Calculated properties

- Ga2NCl (Pmn21): HSE06@PBE computed lowest direct band-gap energy E_dir 2.613 eV
- In4Se3S (P3m1, no. 156), (0001)-plane biaxial strain: -2%: hybrid DFT (HSE06) computed lowest direct band-gap energy E_dir 1.565 eV
- RbLaAsCl (R3m, no. 160), +1% biaxial strain in (0001), no Poisson relaxation: HSE06@PBE computed lowest direct band-gap energy E_dir 2.695 eV
- zinc-blende gallium monoarsenide (F-43m, no. 216): PBE0 computed lowest direct band-gap energy E_dir 1.464 eV; vs measured: band gap = 1.43 eV (sphalerite, at Γ)
- sphalerite-type cadmium(II) telluride, at the lattice parameters of HgTe: DFT (PBEsol) computed lowest direct band-gap energy E_dir 0.616 eV; vs measured: unstrained CdTe (β, F-43m): band gap = 1.44 eV (300 K)
- BiTaO4 (bismuth orthotantalate) (Cmmm, no. 65): HSE06@PBE computed lowest direct band-gap energy E_dir 3.198 eV; vs measured: BiTaO4 (P-1): band gap = 2.77 eV (powder, UV-visible diffuse reflectance)
- ZrNCl (zirconium chloronitride), nanosheet, uniaxial ΔL/L0 = -1.5% along the in-plane direction orthogonal to a shortest lattice vector: DFT (LDA) computed lowest direct band-gap energy E_dir 2.099 eV
- Zn3Hg3S3TeSe2 (P31m, no. 157): hybrid DFT (HSE06) computed lowest direct band-gap energy E_dir 1.188 eV
- CdZnSe2 (R3m): DFT (PBEsol) computed lowest direct band-gap energy E_dir 0.634 eV; vs measured: CdZnSe2 (alloy, F-43m): band gap = 2.1 eV (experimental value quoted from Adachi's 2009 compilation)
- fluorite TiO2 (Fm-3m): PBEsol0 computed lowest direct band-gap energy E_dir 4.062 eV; vs measured: TiO2 (anatase, I41/amd): smallest direct gap = 3.98 eV (experiment quoted from earlier work)
- InAlO3 (R3c, no. 161), (0001)-plane biaxial strain: +2.25%: DFT (PBEsol) computed lowest direct band-gap energy E_dir 2.163 eV
- MgCd2S3 (P6_3mc, no. 186), (10-10)-plane biaxial strain: +1%: DFT (PBE) computed lowest direct band-gap energy E_dir 1.514 eV
- Mo4S4SeTe3 (Pm), +1% biaxial strain in the (001) plane: r2SCAN+D3(BJ) computed lowest direct band-gap energy E_dir 1.091 eV
- MgIn2HfO6 (P-3m1, no. 164): GW (G0W0 from PBEsol) computed lowest direct band-gap energy E_dir 2.812 eV
- BaCdOSe (Cmcm, no. 63), at the lattice parameters of BaCoOSe: DFT (PBE) computed lowest direct band-gap energy E_dir 1.394 eV
- KLiSnN2 (P-4m2, no. 115), (100)-plane biaxial strain: -1%: HSE06@PBE computed lowest direct band-gap energy E_dir 1.731 eV
- ScInN2 (R-3m, no. 166), 2 GPa: GW (G0W0 from PBE) computed lowest direct band-gap energy E_dir 3.135 eV
- KMgSb (P4/nmm, no. 129), (001)-plane biaxial strain: -1.5%: HSE06@PBE computed lowest direct band-gap energy E_dir 2.065 eV
- La2O3 (lanthanum(III) oxide) (P6/mmm, no. 191): GW (G0W0 from PBE) computed lowest direct band-gap energy E_dir 2.984 eV; vs measured: La2O3 (C-form, Ia-3): optical gap = 5.6 eV (film, onset of strong absorption, UV absorption edge)
- GaTe, sheet, +3% biaxial strain in its plane: DFT (PBEsol) computed lowest direct band-gap energy E_dir 1.359 eV
- SrMgS2 (R-3m, no. 166), +2% [11-20] uniaxial strain: GW (G0W0 from PBE) computed lowest direct band-gap energy E_dir 4.232 eV
- TiSnS4 (P-3m1): GW (G0W0 from LDA) computed lowest direct band-gap energy E_dir 1.444 eV
- K5Sr2As3 (I4/mmm, no. 139): DFT (LDA) computed lowest direct band-gap energy E_dir 0.333 eV
- zinc-blende ZnS (F-43m), -1% biaxial strain in the (001) plane: HSE06@PBE computed lowest direct band-gap energy E_dir 3.413 eV; vs measured: unstrained ZnS (β, F-43m): band gap = 3.6 eV (0 K)
- InGaSe2 (P-6m2, no. 187): HSE06@PBE computed lowest direct band-gap energy E_dir 1.062 eV
- Hf2SSe2Te, nanosheet: HSEsol (remark: doubtful: the step to a band edge, which was taken from another method's bands, may not hold here) computed lowest direct band-gap energy E_dir 0.679 eV
- BiSbS3, nanosheet, under an in-plane biaxial strain of +1.6%: DFT (LDA) computed lowest direct band-gap energy E_dir 1.115 eV
- half-Heusler yttrium platinum antimonide, +2% biaxial strain in (001), no Poisson relaxation: hybrid DFT (HSE06) computed lowest direct band-gap energy E_dir 0.625 eV; vs measured: unstrained YPtSb (F-43m): band gap = 0.16 eV (high-temperature resistivity)
- Ga3PAs2 (P3m1, no. 156): hybrid DFT (HSE06) computed lowest direct band-gap energy E_dir 1.427 eV
- Mo2SSe2Te (P3m1), +0.75% biaxial strain in the (0001) plane: GW (G0W0 from PBE) (remark: doubtful) computed lowest direct band-gap energy E_dir 1.973 eV
- MgZn7S8 (Pm, no. 6): HSE06@PBE computed lowest direct band-gap energy E_dir 3.524 eV
- ZrSSe, nanosheet: GFN1-xTB (tight binding) computed lowest direct band-gap energy E_dir 0.774 eV